r²SCAN run on Fe2Sn2Si in Cmme, No. 67 finished: E_form = 0.16 eV atom⁻¹
r²SCANh run on CsGdO2 in P63/mmc, No. 194 finished: E_form = -2.80 eV atom⁻¹
r²SCAN run on Fe8Ga in P-3m1, No. 164 finished: E_form = -0.06 eV atom⁻¹
r²SCANh run on CuZn22GaMo8N32 in Cm, No. 8 finished: E_form = -0.34 eV atom⁻¹
r²SCAN run on Ta3In in Pm-3n finished: E_form = 0.07 eV atom⁻¹
r²SCAN run on YAl2 in P6/mmm, No. 191 finished: E_form = -0.54 eV atom⁻¹ [measured: YAl2 (Fd-3m): formation enthalpy -160.4 kJ/mol, or -0.5542 eV/atom (Calvet calorimetry)]
r²SCAN+rVV10 run on Mg4NiTe4 in P-43m, No. 215 finished: E_form = -0.83 eV atom⁻¹
r²SCAN+rVV10 run on Tl3BaCd2Cl3F6 in Cmcm, No. 63 finished: E_form = -2.29 eV atom⁻¹
r²SCAN run on Ni8Ir in I4/mmm, No. 139 finished: E_form = 0.01 eV atom⁻¹
r²SCAN run on Co2RuAl3 in P-3m1 finished: E_form = -0.61 eV atom⁻¹
r²SCAN run on vimsite (CaB2O2(OH)4) finished: E_form = -2.07 eV atom⁻¹
HSE run on Ca9Si4O16(O2) in P21 finished: E_form = -3.00 eV atom⁻¹
r²SCAN+rVV10 run on TcTe7S4O27F in P1, No. 1 finished: E_form = -1.29 eV atom⁻¹
r²SCAN+U run on TiV2O7 in Pa-3, No. 205 finished: E_form = -2.61 eV atom⁻¹
r²SCAN run on CsRbCuAs in Pmn21, No. 31 finished: E_form = -0.36 eV atom⁻¹
r²SCAN run on Ba3CrO5 in I4/mcm, No. 140 finished: E_form = -2.79 eV atom⁻¹
r²SCAN+rVV10 run on CuReCl4 in P63/mmc, No. 194 finished: E_form = -0.76 eV atom⁻¹
r²SCAN+rVV10 run on NaTaSe2 in P-6m2, No. 187 finished: E_form = -1.09 eV atom⁻¹
r²SCAN+rVV10 run on monoclinic TlS in C2/c, No. 15 finished: E_form = -0.32 eV atom⁻¹ [measured: TlS (I4/mcm): formation enthalpy -52.72 kJ/mol (298 K)]
HSE run on Cs2WNBr5 in I4mm, No. 107 finished: E_form = -1.10 eV atom⁻¹
r²SCAN run on Ca6Au2Si9 in Fmm2, No. 42 finished: E_form = -0.60 eV atom⁻¹
r²SCAN run on Mo2ReIr2B3 in R3m, No. 160 finished: E_form = -0.11 eV atom⁻¹
GGA-PBEsol run on Hf3Tl2GaB3 in P321, No. 150 finished: E_form = -0.55 eV atom⁻¹
r²SCAN run on Cu11ZnGa4 in Pmm2, No. 25 finished: E_form = -0.10 eV atom⁻¹
r²SCAN run on CaAu2AsTe in P3m1, No. 156 finished: E_form = -0.56 eV atom⁻¹
HSE06+D3 run on BiCuF8 in C2/m finished: E_form = -1.54 eV atom⁻¹
r²SCAN+U run on RhTiCl7 in Pnnn finished: E_form = -1.27 eV atom⁻¹
r²SCAN run on Hf2ZrN in Cmmm finished: E_form = -1.05 eV atom⁻¹
r²SCAN run on Ta2Nb2SnC2 in P63/mmc, No. 194, spin-unpolarized finished: E_form = -0.55 eV atom⁻¹
r²SCAN0 run on Li2BaSiS4 in I-42m, No. 121 finished: E_form = -1.67 eV atom⁻¹
r²SCAN run on Ti8Ru9Ir7Ga8H in Imm2, no spin finished: E_form = -0.82 eV atom⁻¹
GGA-PBEsol run on Pd8InB in P3m1, No. 156 finished: E_form = -0.31 eV atom⁻¹